Computed values

TaIr in Cmmm, using the VIr cell parameters | DFT-PBEsol | electronic DOS in a window of about ±0.2 eV centered on the Fermi energy 0.633 states/eV per atom | ⟨v_F⟩ 4.288 10⁵ m/s
ZrGaAl2 in I4/mmm | optB88-vdW | electronic DOS in a window of about ±0.2 eV centered on the Fermi energy 0.316 states/eV per atom | ⟨v_F⟩ 6.661 10⁵ m/s
Ti2N2S in P-3m1, using the Hf2N2S cell parameters | DFT (LDA) | electronic DOS in a window of about ±0.2 eV centered on the Fermi energy 0.121 states/eV per atom
delta-AuSn in P63/mmc, uniaxial strain ∥ [11-20]: -0.5% | LAK | electronic DOS in a window of about ±0.2 eV centered on the Fermi energy 0.306 states/eV per atom | ⟨v_F⟩ 11.84 10⁵ m/s
Li2AgAl in F-43m | DFT-PBEsol | electronic DOS in a window of about ±0.2 eV centered on the Fermi energy 0.321 states/eV per atom | ⟨v_F⟩ 10.01 10⁵ m/s | Drude ħω_p (rms average over x, y and z) 7.632 eV | orientationally averaged ρλ figure of merit 8.798 10⁻¹⁶ Ω m²
L12-ordered Au3Cu | DFT (LDA) (remark: doubtful) | electronic DOS in a window of about ±0.2 eV centered on the Fermi energy 0.331 states/eV per atom
V2Se in P4/nmm | rev-vdW-DF2 | electronic DOS in a window of about ±0.2 eV centered on the Fermi energy 0.837 states/eV per atom
TaCdAg in P4/nmm | DFT (LDA) | electronic DOS in a window of about ±0.2 eV centered on the Fermi energy 0.624 states/eV per atom
CoNiCuSn2 in P3m1, -2% biaxial strain in the (11-20) plane | HISS | electronic DOS in a window of about ±0.2 eV centered on the Fermi energy 0.338 states/eV per atom | strain energy per atom 9.934 meV/atom | half-trace of the in-plane stress tensor (compression negative) -5.476 GPa
GaMg2Ge in R3m | rev-vdW-DF2 | electronic DOS in a window of about ±0.2 eV centered on the Fermi energy 0.408 states/eV per atom | ⟨v_F⟩ 7.886 10⁵ m/s
B11 TiAg in P4/nmm, uniaxial strain ∥ [110]: +1.6% | DFT (LDA) | electronic DOS in a window of about ±0.2 eV centered on the Fermi energy 0.494 states/eV per atom | ⟨v_F⟩ 3.620 10⁵ m/s
MgTi5 in P-6m2, at 15 GPa | DFT-PBEsol | electronic DOS in a window of about ±0.2 eV centered on the Fermi energy 0.943 states/eV per atom
SrMgZn2Ge2 in P-3m1 | DFT-r2SCAN | electronic DOS in a window of about ±0.2 eV centered on the Fermi energy 0.116 states/eV per atom | Drude ħω_p (rms average over x, y and z) 1.760 eV | Drude ħω_p (ab-plane component) 2.004 eV | Drude plasma energy ħω_p along the c axis 1.121 eV | orientationally averaged ρλ figure of merit 78.92 10⁻¹⁶ Ω m² | in-plane ρ_0 × λ (⊥ c) 61.48 10⁻¹⁶ Ω m²
YCo4Ga in F-43m, -3% uniaxial strain along [001], other dimensions held | DFT-PBEsol | electronic DOS in a window of about ±0.2 eV centered on the Fermi energy 1.313 states/eV per atom | near-E_F spin polarization -55.89 % | maximum local spin moment 1.028 μ_B | strain energy per atom 7.198 meV/atom | uniaxial stress σ (positive in tension) -6.207 GPa; vs expt.: unstrained YCo4Ga (alloy, P6/mmm): ordered moment 0.7 μB (for Co, 2 K, powder neutron diffraction)
ZrNiCuSi2 in I-4m2 | r2SCAN+rVV10 | electronic DOS in a window of about ±0.2 eV centered on the Fermi energy 0.259 states/eV per atom
NiCuZnAl in P4mm | MS-PBEl | electronic DOS in a window of about ±0.2 eV centered on the Fermi energy 0.336 states/eV per atom | ⟨v_F⟩ 8.171 10⁵ m/s